According to HSE06+D3, HfSSe [Cm] has a V/N of 24.2 Å3/atom.
According to GGA-PBEsol, Rb2LiAs [Cmcm] has a V/N of 33.0 Å3/atom.
At the N12 level, ordered Ba0.5Sr0.5TiO3 [R3m] shows a V/N of 12.3 Å3/atom.
At the r2SCAN+rVV10 level, RbAgC2 [P4/mmm] shows a V/N of 26.0 Å3/atom.
At the r²SCAN level, CuYSe2 [P3m1] shows a V/N of 23.1 Å3/atom.
At the PET-OMat-S (machine-learned potential) level, CdPbSn2Be2Se6 [Pm] shows a V/N of 27.3 Å3/atom.
According to GGA-PBEsol, Y2Cu8AlGa3 [P-4m2] has a V/N of 14.4 Å3/atom.
At the GGA-PBEsol level, Be3MgPo4 [P-43m] shows a V/N of 27.5 Å3/atom.
According to r²SCAN, PdSe [P42/m] has a V/N of 20.1 Å3/atom. Experimentally, PdSe (P42/mbc) has a volume of 19.50 Å³/atom (153 K, diffraction).
At the r²SCAN level, WSi2C3 [Imm2] shows a V/N of 11.2 Å3/atom.
According to r²SCAN, Ga4Sr3 [Immm] has a V/N of 28.8 Å3/atom.
According to r²SCAN, AgCoLa2 [P21/m] has a V/N of 25.4 Å3/atom.